Calculated properties

simple cubic germanium
functional: PW91
cell volume per atom: 21 Å3/atom
expt.: Ge (Fd-3m): volume = 22.64 Å³/atom (298 K, diffraction)

Fe3Mn (space group No. 123), (110)-plane biaxial strain: -1%
functional: MEAM (force field)
cell volume per atom: 12 Å3/atom

Ga5BAs6 (space group P3m1), -3% biaxial strain in the (10-10) plane
functional: GFN1-xTB (tight binding)
cell volume per atom: 21 Å3/atom

WC-type niobium(III) nitride (space group No. 187)
functional: PBE
cell volume per atom: 11 Å3/atom
expt.: volume = 10.44 Å³/atom (diffraction)

GaIn3Te2Se2 (space group No. 156)
functional: PBE+D3(BJ)
cell volume per atom: 31 Å3/atom

TaCrC2 (space group P-6m2)
functional: MACE-MPA-0 (machine-learned potential)
cell volume per atom: 12 Å3/atom

NbSSe (space group P-6m2)
functional: LDA
cell volume per atom: 20 Å3/atom

SnSiGe2 (space group R-3m), +1.5% biaxial strain in the (0001) plane
functional: MACE-MPA-0 (machine-learned potential)
cell volume per atom: 26 Å3/atom